Relaxed structures from a DFT study of Pt on Ga's site in Ga2O3 (C2/m)

They can include metastable forms and reference structures, such as a clean host or a free molecule. Learned potentials proposed many of the starting structures, and made any amorphous part.

A periodic cell (Ga31O48Pt, charge -3), relaxed in r2SCAN with forces of up to 0.31 eV/Å left:
80
Lattice="7.5168 1.5199 -5.6385 -6.1282 7.5993 -0.0024 4.7396 7.5993 5.6432" pbc="T T T"
O 3.429 6.079 -5.275
Ga 5.378 6.019 -4.663
Ga 5.238 3.014 -4.578
O 7.079 3.067 -4.442
O 1.046 7.584 -4.282
Ga 2.082 6.171 -3.956
Ga 8.293 4.369 -3.941
O 5.21 7.541 -3.575
O 4.879 1.511 -3.415
O 4.889 4.566 -3.446
Pt 2.129 9.525 -3.239
O 2.572 3.016 -2.2
O 2.59 5.984 -2.175
O 8.624 7.649 -2.222
O 2.573 12.389 -2.181
O 3.382 8.568 -2.043
Ga 5.35 4.666 -1.672
Ga -0.658 6.085 -1.716
Ga 5.14 7.708 -1.734
Ga -0.509 9.176 -1.733
Ga 5.374 10.636 -1.685
Ga 5.391 13.689 -1.625
O 0.309 4.54 -1.413
O 6.295 6.207 -1.386
O 0.377 7.582 -1.396
O 6.34 9.114 -1.364
O 6.375 12.159 -1.341
Ga 2.197 10.739 -1.193
O 0.224 10.795 -1.241
Ga 2.28 1.461 -1.05
Ga 8.259 9.133 -1.062
Ga 2.198 4.505 -1.003
Ga 8.216 6.181 -1.023
Ga 2.266 7.508 -0.959
O -1.97 6.012 -0.436
O -1.908 9.145 -0.423
O 10.14 9.115 -0.361
O 4.051 10.695 -0.362
O 4.048 13.718 -0.35
O 4.07 4.563 -0.316
O 4.161 7.484 -0.093
O -3.976 7.6 0.223
O 2.083 2.997 0.343
O 8.124 7.629 0.348
O 2.039 9.105 0.33
O 2.018 12.206 0.349
O 2.007 6.035 0.405
O 8.114 10.649 0.36
Ga -2.209 7.588 0.965
Ga -2.143 10.626 0.983
Ga 3.911 12.183 1.013
Ga 3.883 9.095 1.084
Ga 3.962 15.21 1.058
Ga 3.906 6.069 1.168
O -0.231 4.414 1.313
O -0.273 7.586 1.302
O 5.832 6.049 1.431
O 5.797 9.154 1.381
O -0.262 10.642 1.424
O 5.819 12.194 1.399
Ga 6.774 7.61 1.631
Ga 0.704 9.095 1.641
Ga 0.598 6.002 1.661
Ga 6.793 10.672 1.692
Ga 0.732 12.158 1.679
O 3.581 4.521 2.23
O -2.447 9.129 2.153
O 3.532 10.65 2.202
O 3.507 13.668 2.195
O 3.521 7.61 2.33
O 1.101 9.133 3.437
O 1.187 15.182 3.358
O 1.144 12.164 3.459
Ga 4.038 10.626 3.981
Ga 4.056 7.614 4.1
O 5.075 9.133 4.216
O -1.094 13.672 4.256
Ga 0.766 10.664 4.602
Ga 0.827 13.714 4.625
O 2.658 10.624 5.235

A periodic cell (Ga31O48Pt, charge -2, atomic moments summing to 0.9 μB), relaxed in r2SCAN with forces of up to 0.17 eV/Å left:
80
Lattice="7.5168 1.5199 -5.6385 -6.1282 7.5993 -0.0024 4.7396 7.5993 5.6432" pbc="T T T"
O 3.416 6.09 -5.28
Ga 5.343 6.039 -4.654
Ga 5.257 3.028 -4.588
O 7.114 3.058 -4.44
O 1.057 7.683 -4.23
Ga 8.228 4.444 -4.002
Ga 2.088 6.207 -3.955
O 5.16 7.547 -3.545
O 4.888 1.525 -3.422
O 4.909 4.563 -3.444
Pt 2.173 9.399 -3.319
O 2.575 3.03 -2.204
O 2.601 6.031 -2.177
O 8.632 7.61 -2.221
O 2.537 12.245 -2.212
O 3.404 8.649 -1.99
Ga 5.363 4.63 -1.668
Ga -0.652 6.088 -1.704
Ga 5.195 7.674 -1.705
Ga -0.584 9.145 -1.709
Ga 5.372 10.623 -1.678
Ga 5.406 13.677 -1.636
O 0.318 4.547 -1.413
O 6.325 6.163 -1.385
O 0.378 7.593 -1.387
O 6.355 9.107 -1.37
O 6.38 12.144 -1.352
O 0.234 10.737 -1.278
Ga 2.258 1.467 -1.057
Ga 8.268 9.118 -1.062
Ga 2.17 10.665 -1.103
Ga 2.208 4.518 -1.019
Ga 8.242 6.122 -1.046
Ga 2.277 7.515 -0.938
O -1.977 6.022 -0.432
O -1.945 9.146 -0.402
O 10.147 9.115 -0.359
O 4.057 13.706 -0.359
O 4.073 4.558 -0.32
O 4.057 10.693 -0.346
O 4.17 7.484 -0.102
O -3.981 7.589 0.202
O 2.063 3.004 0.344
O 8.132 7.612 0.338
O 2.035 9.118 0.33
O 2.018 12.192 0.345
O 2.014 6.042 0.402
O 8.124 10.654 0.353
Ga -2.23 7.586 0.974
Ga -2.172 10.626 1.007
Ga 3.921 12.185 1.021
Ga 3.933 15.226 1.048
Ga 3.908 9.103 1.092
Ga 3.912 6.066 1.165
O -0.263 4.471 1.306
O -0.291 7.602 1.314
O 5.832 6.057 1.434
O 5.814 9.172 1.376
O -0.281 10.645 1.411
O 5.833 12.233 1.396
Ga 6.781 7.62 1.623
Ga 0.69 9.107 1.649
Ga 0.607 6.035 1.658
Ga 6.807 10.699 1.683
Ga 0.722 12.161 1.676
O 3.562 4.523 2.23
O -2.516 9.124 2.168
O 3.541 10.659 2.203
O 3.546 13.689 2.19
O 3.53 7.613 2.318
O 1.114 9.123 3.434
O 1.193 15.191 3.352
O 1.151 12.155 3.452
Ga 4.036 10.636 3.981
Ga 4.06 7.613 4.091
O 5.068 9.138 4.21
O -1.099 13.665 4.275
Ga 0.771 10.653 4.602
Ga 0.832 13.714 4.597
O 2.665 10.634 5.246

A periodic cell (Ga31O48Pt, charge +2, atomic moments summing to 0.9 μB), relaxed in r2SCAN with forces of up to 0.67 eV/Å left:
80
Lattice="7.5168 1.5199 -5.6385 -6.1282 7.5993 -0.0024 4.7396 7.5993 5.6432" pbc="T T T"
O 3.429 6.093 -5.295
Ga 5.3 3.023 -4.6
Ga 5.31 6.003 -4.607
O 7.211 3.037 -4.273
O 1.08 7.593 -4.25
Ga 8.213 4.552 -3.979
Ga 2.088 6.074 -3.987
Ga 2.037 9.116 -3.941
O 4.936 1.506 -3.438
O 4.934 4.541 -3.432
O 4.964 7.588 -3.438
O 2.589 3.051 -2.212
O 2.57 6.093 -2.211
O 8.7 7.597 -2.194
O 2.578 9.116 -2.199
O 2.579 12.149 -2.213
Ga 5.425 4.549 -1.664
Ga -0.668 6.069 -1.696
Ga -0.681 9.114 -1.694
Ga 5.443 7.593 -1.618
Ga 5.437 10.64 -1.617
O 0.298 4.551 -1.366
O 6.425 6.07 -1.39
O 6.441 9.118 -1.432
O 0.294 10.629 -1.375
O 6.421 12.164 -1.399
O 0.282 7.596 -1.302
Ga 2.163 1.561 -1.093
Ga 2.211 4.572 -1.056
Ga 8.335 6.069 -1.039
Ga 2.218 7.597 -1.04
Ga 8.348 9.115 -1.033
Ga 2.207 10.643 -1.043
O 4.093 4.57 -0.353
O -2.033 6.068 -0.345
O 4.098 7.604 -0.348
O -2.036 9.129 -0.343
O 10.217 9.115 -0.344
O 4.092 10.629 -0.35
O 4.086 13.673 -0.344
O 2.039 6.084 0.348
O 2.038 9.113 0.345
O 8.158 10.639 0.343
O 2.033 12.151 0.344
O 2.041 3.026 0.351
O -4.088 7.598 0.378
O 8.156 7.597 0.351
Pt -2.181 7.6 0.97
Ga -2.208 10.714 1.035
Ga 3.918 12.156 1.047
Ga 3.913 15.19 1.033
Ga 3.934 6.096 1.052
Ga 3.933 9.124 1.054
O -0.307 4.556 1.372
O 5.836 6.088 1.392
O -0.27 7.598 1.41
O 5.848 9.12 1.36
O -0.307 10.643 1.37
O 5.828 12.16 1.373
Ga 0.755 6.021 1.679
Ga 6.845 7.602 1.678
Ga 0.754 9.177 1.673
Ga 6.834 10.648 1.659
Ga 0.706 12.166 1.652
O 3.542 4.578 2.211
O 3.553 7.606 2.2
O -2.553 9.125 2.202
O 3.555 10.637 2.202
O 3.544 13.68 2.206
O 1.185 9.109 3.437
O 1.192 12.144 3.427
O 1.169 15.2 3.469
Ga 4.014 7.601 3.972
Ga 4.029 10.638 3.972
Ga -2.111 12.162 3.982
O 5.021 9.115 4.269
O -1.114 13.683 4.283
Ga 0.773 13.637 4.544
Ga 0.81 10.627 4.59
O 2.698 10.632 5.283

A periodic cell (Ga63O96Pt, charge +1), relaxed in r2SCAN:
160
Lattice="0 -12.1589 0 10.8679 0 5.6456 -2.7772 -6.0795 11.2817" pbc="T T T"
O -0.299 -10.636 1.371
O -0.296 -7.598 1.375
O -0.297 -4.558 1.375
O -0.3 -1.522 1.371
Ga 0.663 -12.159 1.701
Ga 0.699 -9.115 1.66
Ga 0.699 -6.077 1.664
Ga 0.699 -3.04 1.661
O 3.57 -10.613 2.2
O 3.553 -7.591 2.215
O 3.552 -4.569 2.215
O 3.568 -1.548 2.2
O 1.204 -12.161 3.444
O 1.192 -9.126 3.43
O 1.182 -6.081 3.436
O 1.191 -3.037 3.431
Ga 4.049 -10.645 4.001
Ga 4.04 -7.599 3.988
Ga 4.04 -4.568 3.988
Ga 4.049 -1.522 4.001
O 5.042 -12.163 4.248
O 5.036 -9.122 4.255
O 5.039 -6.083 4.272
O 5.037 -3.044 4.256
Ga 0.819 -13.683 4.599
Ga 6.949 -12.162 4.608
Ga 0.819 -10.639 4.599
Ga 6.945 -9.116 4.609
Ga 0.821 -7.602 4.589
Ga 6.95 -6.082 4.6
Ga 0.821 -4.56 4.589
Ga 6.946 -3.049 4.61
O 2.708 -13.678 5.288
O 8.826 -12.161 5.301
O 2.708 -10.64 5.288
O 8.827 -9.118 5.301
O 2.705 -7.6 5.291
O 8.832 -6.081 5.296
O 2.705 -4.559 5.291
O 8.828 -3.044 5.301
O 0.65 -12.159 5.994
O 6.766 -10.64 5.999
O 0.652 -9.121 5.99
O 6.771 -7.599 5.999
O 0.65 -6.08 5.994
O 6.772 -4.562 5.999
O 0.651 -3.039 5.99
O 6.766 -1.521 5.999
Ga 2.53 -12.158 6.693
Ga 8.652 -10.637 6.697
Ga 2.534 -9.119 6.687
Ga 8.66 -7.598 6.697
Ga 2.534 -6.079 6.678
Ga 8.66 -4.562 6.697
Ga 2.534 -3.039 6.686
Ga 8.651 -1.523 6.698
O -1.687 -13.675 7.015
O 4.439 -12.156 7.012
O -1.686 -10.637 7.015
O 4.439 -9.114 7.02
O -1.679 -7.596 7.031
O 4.435 -6.076 7.034
O -1.68 -4.558 7.03
O 4.439 -3.039 7.02
Ga -0.686 -15.191 7.293
Ga 5.435 -13.675 7.311
Ga -0.688 -12.156 7.299
Ga 5.436 -10.635 7.31
Ga -0.685 -9.121 7.292
Ga 5.441 -7.595 7.307
Ga -0.677 -6.076 7.305
Ga 5.441 -4.557 7.308
O 2.171 -13.681 7.847
O 2.171 -10.636 7.847
O 2.163 -7.596 7.846
O 2.163 -4.562 7.846
O 8.304 -12.16 7.854
O 8.298 -9.119 7.854
O 8.3 -6.081 7.855
O 8.298 -3.043 7.854
O -0.203 -15.19 9.07
O 5.914 -13.679 9.082
O -0.21 -12.158 9.073
O 5.913 -10.64 9.082
O -0.203 -9.126 9.07
O 5.901 -7.599 9.085
O -0.222 -6.079 9.096
O 5.902 -4.562 9.085
Ga 2.652 -13.677 9.617
Ga 8.775 -12.164 9.628
Ga 2.652 -10.645 9.617
Ga 8.782 -9.126 9.625
Ga 2.68 -7.602 9.597
Ga 8.787 -6.085 9.626
Ga 2.68 -4.558 9.597
Ga 8.782 -3.044 9.625
O 3.645 -15.196 9.918
O 9.783 -13.681 9.905
O 3.647 -12.161 9.911
O 9.783 -10.647 9.905
O 3.644 -9.124 9.918
O 9.782 -7.607 9.914
O 9.781 -4.562 9.914
O 3.636 -6.08 9.956
Ga -0.617 -16.688 10.197
Ga 5.564 -15.197 10.241
Ga -0.583 -13.669 10.23
Ga 5.559 -12.16 10.24
Ga -0.582 -10.647 10.23
Ga 5.563 -9.124 10.241
Ga -0.617 -7.628 10.198
Ga 5.566 -6.081 10.246
O 1.311 -16.701 10.925
O 7.448 -15.201 10.934
O 1.313 -13.678 10.928
O 7.443 -12.16 10.935
O 1.312 -10.64 10.928
O 7.448 -9.12 10.934
O 1.311 -7.618 10.924
O 7.451 -6.082 10.934
O -0.74 -15.205 11.628
O 5.386 -13.68 11.638
O -0.743 -12.159 11.634
O 5.386 -10.64 11.638
O -0.741 -9.113 11.628
O 5.389 -7.603 11.64
O -0.762 -6.08 11.644
O 5.39 -4.56 11.64
Ga 1.151 -15.144 12.324
Ga 7.272 -13.678 12.333
Ga 1.141 -12.159 12.331
Ga 7.272 -10.641 12.333
Ga 1.148 -9.174 12.323
Ga 7.283 -7.602 12.329
Pt 1.147 -6.08 12.251
Ga 7.282 -4.561 12.329
O 3.055 -15.196 12.661
O 3.048 -12.16 12.661
O 3.053 -9.125 12.661
O 3.094 -6.082 12.725
Ga 4.057 -13.672 12.95
Ga 4.057 -10.647 12.949
Ga 4.085 -16.691 12.966
Ga 4.085 -7.633 12.966
O 6.906 -15.202 13.486
O 6.91 -12.16 13.492
O 6.906 -9.119 13.487
O 6.905 -6.081 13.483
O 4.542 -16.716 14.737
O 4.529 -13.681 14.723
O 4.529 -10.641 14.723
O 4.542 -7.607 14.736
Ga 7.366 -15.196 15.261
Ga 7.385 -12.163 15.265
Ga 7.366 -9.13 15.261
Ga 7.359 -6.083 15.257
O 8.382 -13.685 15.548
O 8.382 -10.639 15.548
O 8.362 -16.722 15.551
O 8.362 -7.602 15.551

A periodic cell (Ga63O96Pt, charge +2, atomic moments summing to 0.9 μB), relaxed in r2SCAN with forces of up to 0.11 eV/Å left:
160
Lattice="0 -12.1589 0 10.8679 0 5.6456 -2.7772 -6.0795 11.2817" pbc="T T T"
O -0.295 -10.637 1.367
O -0.295 -7.598 1.374
O -0.294 -4.558 1.375
O -0.296 -1.522 1.367
Ga 0.652 -12.159 1.712
Ga 0.699 -9.113 1.663
Ga 0.699 -6.078 1.665
Ga 0.701 -3.043 1.663
O 3.574 -10.631 2.206
O 3.548 -7.592 2.218
O 3.548 -4.567 2.218
O 3.572 -1.528 2.206
O 1.209 -12.161 3.447
O 1.201 -9.13 3.43
O 1.185 -6.081 3.437
O 1.201 -3.032 3.431
Ga 4.045 -10.637 4.026
Ga 4.038 -7.593 3.992
Ga 4.039 -4.569 3.991
Ga 4.046 -1.524 4.024
O 5.048 -12.16 4.21
O 5.035 -9.12 4.25
O 5.04 -6.081 4.277
O 5.035 -3.041 4.252
Ga 0.816 -13.687 4.606
Ga 6.957 -12.161 4.617
Ga 0.814 -10.635 4.606
Ga 6.945 -9.112 4.609
Ga 0.824 -7.603 4.59
Ga 6.953 -6.081 4.599
Ga 0.824 -4.56 4.59
Ga 6.947 -3.051 4.611
O 2.704 -13.675 5.295
O 8.829 -12.16 5.298
O 2.703 -10.643 5.295
O 8.826 -9.122 5.297
O 2.706 -7.6 5.296
O 8.833 -6.081 5.295
O 2.707 -4.559 5.296
O 8.827 -3.04 5.298
O 0.646 -12.159 5.992
O 6.763 -10.642 5.992
O 0.653 -9.122 5.991
O 6.771 -7.6 5.997
O 0.653 -6.08 5.997
O 6.772 -4.561 5.998
O 0.654 -3.038 5.992
O 6.763 -1.518 5.993
Ga 2.523 -12.158 6.699
Ga 8.652 -10.635 6.694
Ga 2.532 -9.116 6.691
Ga 8.66 -7.597 6.696
Ga 2.535 -6.078 6.676
Ga 8.662 -4.564 6.696
Ga 2.533 -3.042 6.69
Ga 8.651 -1.525 6.695
O -1.687 -13.678 7.014
O 4.444 -12.156 6.983
O -1.687 -10.635 7.013
O 4.438 -9.114 7.017
O -1.672 -7.594 7.041
O 4.432 -6.076 7.047
O -1.672 -4.56 7.041
O 4.439 -3.039 7.018
Ga -0.682 -15.189 7.294
Ga 5.435 -13.676 7.31
Ga -0.693 -12.156 7.298
Ga 5.436 -10.633 7.309
Ga -0.682 -9.123 7.293
Ga 5.442 -7.595 7.305
Ga -0.666 -6.076 7.313
Ga 5.443 -4.557 7.305
O 2.175 -13.681 7.848
O 8.308 -12.16 7.848
O 2.174 -10.636 7.849
O 8.3 -9.12 7.852
O 2.161 -7.592 7.851
O 8.302 -6.081 7.856
O 2.16 -4.566 7.851
O 8.3 -3.041 7.852
O -0.192 -15.19 9.073
O 5.913 -13.676 9.079
O -0.205 -12.159 9.07
O 5.912 -10.641 9.079
O -0.191 -9.128 9.072
O 5.895 -7.598 9.085
O -0.221 -6.079 9.114
O 5.897 -4.561 9.085
Ga 2.653 -13.675 9.618
Ga 8.768 -12.165 9.627
Ga 2.653 -10.645 9.619
Ga 8.782 -9.125 9.624
Ga 2.687 -7.601 9.594
Ga 8.797 -6.085 9.624
Ga 2.686 -4.555 9.593
Ga 8.783 -3.045 9.624
O 3.644 -15.195 9.926
O 9.783 -13.679 9.9
O 3.649 -12.16 9.906
O 9.783 -10.648 9.9
O 3.643 -9.123 9.926
O 9.786 -7.61 9.917
O 9.786 -4.56 9.915
O 3.634 -6.078 9.994
Ga -0.62 -16.678 10.194
Ga 5.568 -15.193 10.238
Ga -0.581 -13.665 10.228
Ga 5.558 -12.159 10.242
Ga -0.579 -10.652 10.228
Ga 5.566 -9.127 10.238
Ga -0.619 -7.639 10.193
Ga 5.583 -6.08 10.241
O 1.32 -16.712 10.94
O 7.449 -15.204 10.934
O 1.312 -13.679 10.929
O 7.441 -12.16 10.936
O 1.313 -10.638 10.929
O 7.448 -9.117 10.934
O 1.322 -7.603 10.941
O 7.459 -6.082 10.933
O -0.734 -15.214 11.633
O 5.383 -13.683 11.638
O -0.741 -12.159 11.634
O 5.383 -10.637 11.638
O -0.733 -9.103 11.632
O 5.391 -7.595 11.639
O 5.392 -4.566 11.638
O -0.736 -6.079 11.669
Ga 1.147 -15.13 12.32
Ga 7.269 -13.679 12.335
Ga 1.137 -12.158 12.334
Ga 7.27 -10.64 12.335
Ga 1.147 -9.185 12.32
Ga 7.292 -7.601 12.328
Pt 1.153 -6.078 12.263
Ga 7.293 -4.562 12.328
O 3.047 -15.198 12.665
O 3.042 -12.159 12.659
O 3.047 -9.12 12.665
O 3.072 -6.08 12.693
Ga 4.054 -13.668 12.949
Ga 4.054 -10.649 12.949
Ga 4.106 -16.668 12.962
Ga 4.106 -7.651 12.964
O 6.904 -15.207 13.486
O 6.911 -12.159 13.493
O 6.903 -9.114 13.487
O 6.907 -6.081 13.482
O 4.531 -16.723 14.73
O 4.527 -13.683 14.721
O 4.527 -10.637 14.721
O 4.531 -7.598 14.732
Ga 7.366 -15.196 15.26
Ga 7.388 -12.163 15.266
Ga 7.367 -9.131 15.261
Ga 7.362 -6.084 15.255
O 8.386 -13.688 15.548
O 8.387 -10.637 15.549
O 8.365 -16.723 15.558
O 8.365 -7.602 15.558

A periodic cell (Ga31O48Pt, charge +2, net moment 1 μB), relaxed in HSE06 with forces of up to 0.32 eV/Å left:
80
Lattice="7.5168 1.5199 -5.6385 -6.1282 7.5993 -0.0024 4.7396 7.5993 5.6432" pbc="T T T"
O 3.433 6.095 -5.29
Ga 5.305 3.018 -4.6
Ga 5.314 6 -4.609
O 7.221 3.028 -4.278
O 1.091 7.594 -4.258
Ga 8.213 4.54 -3.982
Ga 2.089 6.076 -3.988
Ga 2.041 9.111 -3.935
O 4.962 1.503 -3.435
O 4.957 4.539 -3.435
O 4.989 7.596 -3.446
O 2.566 3.049 -2.212
O 2.546 6.093 -2.209
O 8.671 7.599 -2.201
O 2.554 9.118 -2.192
O 2.555 12.151 -2.214
Ga 5.427 4.551 -1.664
Ga -0.658 6.077 -1.693
Ga -0.67 9.114 -1.69
Ga 5.447 7.598 -1.621
Ga 5.438 10.636 -1.619
O 0.291 4.554 -1.366
O 6.415 6.072 -1.393
O 6.436 9.119 -1.436
O 0.286 10.633 -1.37
O 6.412 12.162 -1.397
O 0.28 7.598 -1.291
Ga 2.155 1.563 -1.093
Ga 2.207 4.572 -1.061
Ga 8.326 6.067 -1.041
Ga 2.22 7.6 -1.039
Ga 8.338 9.111 -1.031
Ga 2.204 10.648 -1.042
O 4.089 4.564 -0.36
O 4.098 7.601 -0.355
O 10.212 9.115 -0.354
O 4.091 10.63 -0.356
O 4.08 13.675 -0.353
O -2.027 6.089 -0.344
O -2.031 9.106 -0.34
O 8.162 10.639 0.348
O 2.045 3.023 0.355
O 2.04 6.085 0.357
O -4.066 7.597 0.4
O 8.157 7.597 0.357
O 2.038 9.111 0.359
O 2.035 12.152 0.352
Pt -2.185 7.596 0.983
Ga -2.207 10.716 1.037
Ga 3.924 12.158 1.049
Ga 3.918 15.188 1.031
Ga 3.94 6.099 1.055
Ga 3.939 9.124 1.058
O -0.298 4.546 1.367
O 5.842 6.09 1.389
O -0.296 7.596 1.382
O 5.852 9.121 1.366
O -0.303 10.647 1.373
O 5.837 12.161 1.371
Ga 0.758 6.002 1.675
Ga 6.839 7.605 1.677
Ga 0.756 9.19 1.672
Ga 6.831 10.647 1.655
Ga 0.702 12.17 1.65
O 3.561 4.58 2.212
O 3.575 7.607 2.202
O -2.531 9.114 2.193
O 3.573 10.64 2.201
O 3.57 13.682 2.208
O 1.157 9.106 3.433
O 1.17 12.146 3.428
O 1.141 15.2 3.473
Ga 4.019 7.601 3.974
Ga 4.03 10.642 3.97
Ga -2.108 12.161 3.985
O 5.013 9.118 4.273
O -1.118 13.682 4.282
Ga 0.767 13.635 4.544
Ga 0.804 10.626 4.591
O 2.695 10.637 5.275

A periodic cell (Ga31O48Pt, charge +1), relaxed in HSE06 with forces of up to 0.27 eV/Å left:
80
Lattice="7.5168 1.5199 -5.6385 -6.1282 7.5993 -0.0024 4.7396 7.5993 5.6432" pbc="T T T"
O 3.427 6.085 -5.289
Ga 5.308 3.024 -4.597
Ga 5.319 6.018 -4.6
O 7.222 3.034 -4.269
O 1.092 7.595 -4.263
Ga 8.219 4.549 -3.98
Ga 2.09 6.079 -3.983
Ga 2.055 9.114 -3.945
O 4.964 1.509 -3.434
O 4.96 4.542 -3.431
O 4.988 7.574 -3.447
O 2.555 3.048 -2.21
O 2.544 6.086 -2.205
O 8.685 7.591 -2.194
O 2.553 9.116 -2.193
O 2.553 12.151 -2.209
Ga 5.431 4.554 -1.661
Ga -0.669 6.078 -1.686
Ga -0.675 9.115 -1.681
Ga 5.444 7.6 -1.644
Ga 5.441 10.632 -1.644
O 0.288 4.555 -1.371
O 6.417 6.074 -1.385
O 6.426 9.116 -1.383
O 0.29 10.634 -1.372
O 6.415 12.16 -1.389
O 0.285 7.598 -1.34
Ga 2.161 1.551 -1.085
Ga 2.203 4.569 -1.05
Ga 8.33 6.071 -1.043
Ga 2.21 7.599 -1.034
Ga 8.334 9.113 -1.042
Ga 2.206 10.641 -1.04
O 4.092 4.56 -0.36
O -2.038 6.073 -0.361
O 4.098 7.598 -0.36
O -2.04 9.121 -0.358
O 10.215 9.117 -0.353
O 4.096 10.635 -0.362
O 4.087 13.675 -0.353
O 2.041 3.03 0.354
O 2.041 6.079 0.359
O -4.105 7.597 0.371
O 8.162 7.596 0.362
O 2.041 9.118 0.362
O 8.165 10.639 0.358
O 2.038 12.156 0.353
Ga 3.934 6.093 1.049
Pt -2.201 7.595 0.966
Ga 3.934 9.124 1.049
Ga -2.198 10.697 1.041
Ga 3.928 12.158 1.044
Ga 3.919 15.191 1.038
O -0.291 4.549 1.369
O 5.841 6.082 1.384
O -0.254 7.597 1.425
O 5.843 9.12 1.382
O -0.292 10.644 1.37
O 5.839 12.162 1.374
Ga 0.723 6.046 1.674
Ga 6.833 7.602 1.669
Ga 0.724 9.147 1.673
Ga 6.828 10.643 1.657
Ga 0.704 12.162 1.653
O 3.572 4.574 2.211
O 3.577 7.604 2.2
O -2.53 9.138 2.191
O 3.579 10.642 2.199
O 3.572 13.678 2.205
O 1.17 9.118 3.443
O 1.166 12.151 3.431
O 1.144 15.199 3.456
Ga 4.019 7.601 3.973
Ga 4.029 10.641 3.97
Ga -2.102 12.158 3.983
O 5.011 9.118 4.271
O -1.117 13.682 4.272
Ga 0.807 10.63 4.595
Ga 0.774 13.648 4.555
O 2.7 10.64 5.28

A periodic cell (Ga31O48Pt, charge +3), relaxed in HSE06 with forces of up to 0.30 eV/Å left:
80
Lattice="7.5168 1.5199 -5.6385 -6.1282 7.5993 -0.0024 4.7396 7.5993 5.6432" pbc="T T T"
O 3.436 6.116 -5.289
Ga 5.296 3.027 -4.602
Ga 5.308 6.002 -4.612
O 7.212 3.043 -4.28
O 1.085 7.602 -4.26
Ga 8.201 4.559 -3.983
Ga 2.085 6.084 -3.989
Ga 2.019 9.124 -3.938
O 4.954 1.513 -3.437
O 4.95 4.55 -3.435
O 4.985 7.629 -3.436
O 2.564 3.058 -2.214
O 2.547 6.104 -2.21
O 8.661 7.606 -2.199
O 2.547 9.131 -2.198
O 2.548 12.158 -2.216
Ga 5.414 4.559 -1.664
Ga -0.655 6.085 -1.7
Ga -0.678 9.121 -1.696
Ga 5.439 7.601 -1.6
Ga 5.434 10.651 -1.594
O 0.287 4.564 -1.361
O 6.406 6.078 -1.382
O 6.432 9.128 -1.428
O 0.276 10.639 -1.362
O 6.408 12.172 -1.397
O 0.283 7.61 -1.3
Ga 2.139 1.581 -1.1
Ga 2.2 4.583 -1.061
Ga 8.326 6.076 -1.038
Ga 2.219 7.604 -1.034
Ga 8.352 9.121 -1.034
Ga 2.196 10.662 -1.033
O 4.079 4.573 -0.359
O 4.088 7.614 -0.351
O 10.212 9.123 -0.352
O 4.079 10.638 -0.355
O 4.073 13.681 -0.351
O -2.023 6.122 -0.334
O -2.035 9.101 -0.332
O 8.159 10.651 0.34
O 2.042 3.023 0.361
O 2.032 6.097 0.36
O -4.063 7.606 0.402
O 8.151 7.606 0.356
O 2.029 9.122 0.353
O 2.028 12.16 0.35
Pt -2.193 7.605 0.981
Ga -2.217 10.736 1.031
Ga 3.918 12.173 1.048
Ga 3.909 15.198 1.031
Ga 3.925 6.107 1.06
Ga 3.925 9.135 1.056
O 5.852 9.131 1.345
O -0.315 4.563 1.369
O 5.835 6.096 1.384
O -0.307 7.604 1.379
O -0.319 10.649 1.367
O 5.836 12.171 1.362
Ga 0.694 12.172 1.644
Ga 0.743 6.021 1.675
Ga 6.834 7.61 1.672
Ga 0.741 9.188 1.664
Ga 6.833 10.659 1.651
O 3.554 4.584 2.215
O 3.572 7.619 2.2
O -2.533 9.093 2.199
O 3.574 10.651 2.198
O 3.565 13.691 2.208
O 1.151 9.112 3.426
O 1.167 12.155 3.423
O 1.122 15.209 3.478
Ga 4.013 7.611 3.972
Ga 4.024 10.653 3.969
Ga -2.117 12.171 3.988
O 5.007 9.129 4.271
O -1.127 13.692 4.283
Ga 0.75 13.637 4.537
Ga 0.805 10.632 4.587
O 2.69 10.65 5.273

A periodic cell (Ga31O48Pt, charge +3, net moment 2 μB), relaxed in HSE06 with forces of up to 0.43 eV/Å left:
80
Lattice="7.5168 1.5199 -5.6385 -6.1282 7.5993 -0.0024 4.7396 7.5993 5.6432" pbc="T T T"
O 3.445 6.144 -5.28
Ga 5.325 5.956 -4.678
Ga 5.279 3.009 -4.602
O 7.194 3.045 -4.275
O 1.067 7.603 -4.269
Ga 8.196 4.552 -3.98
Ga 2.07 6.09 -4.005
Ga 2 9.123 -3.939
O 4.938 4.548 -3.46
O 4.923 1.509 -3.433
O 5.059 7.653 -3.433
O 2.559 3.063 -2.198
O 2.567 6.128 -2.232
O 8.667 7.595 -2.209
O 2.589 9.135 -2.214
O 2.565 12.143 -2.218
Ga 5.419 4.551 -1.698
Ga -0.657 6.093 -1.696
Ga -0.683 9.116 -1.696
Ga 5.469 7.598 -1.504
Ga 5.462 10.645 -1.492
O 0.292 4.573 -1.354
O 6.416 6.068 -1.423
O 0.291 7.612 -1.358
O 6.439 9.123 -1.43
O 0.271 10.635 -1.375
O 6.406 12.18 -1.41
Ga 2.136 1.575 -1.09
Ga 2.21 4.614 -1.09
Ga 8.331 6.067 -1.045
Ga 2.207 7.622 -1.046
Ga 8.351 9.111 -1.045
Ga 2.187 10.652 -1.038
O 4.084 4.578 -0.39
O 4.068 13.678 -0.353
O -2.019 6.12 -0.305
O 4.079 7.614 -0.333
O -2.025 9.087 -0.298
O 10.201 9.126 -0.348
O 4.072 10.64 -0.329
O 2.043 6.085 0.341
O 2.032 9.127 0.345
O 8.143 10.66 0.336
O 2.015 12.155 0.347
O 2.058 2.989 0.384
O -4.067 7.601 0.428
O 8.138 7.604 0.353
Pt -2.196 7.601 1.013
Ga -2.196 10.783 0.969
Ga 3.894 15.192 1.034
Ga 3.922 6.129 1.078
Ga 3.914 9.142 1.095
Ga 3.902 12.175 1.067
O -0.275 7.598 1.335
O -0.313 4.569 1.372
O 5.83 6.105 1.377
O 5.839 9.133 1.37
O -0.328 10.638 1.382
O 5.828 12.169 1.368
Ga 0.681 12.178 1.645
Ga 0.749 6.039 1.659
Ga 6.835 7.618 1.691
Ga 0.733 9.162 1.65
Ga 6.828 10.655 1.663
O 3.551 4.588 2.198
O 3.546 7.625 2.22
O -2.459 9.068 2.214
O 3.55 10.659 2.212
O 3.541 13.689 2.215
O 1.14 9.107 3.419
O 1.152 12.16 3.426
O 1.134 15.212 3.49
Ga 4.012 7.615 3.987
Ga 4.041 10.656 3.965
Ga -2.131 12.177 3.975
O 5.006 9.131 4.282
O -1.136 13.69 4.278
Ga 0.741 13.644 4.537
Ga 0.807 10.623 4.557
O 2.686 10.645 5.246
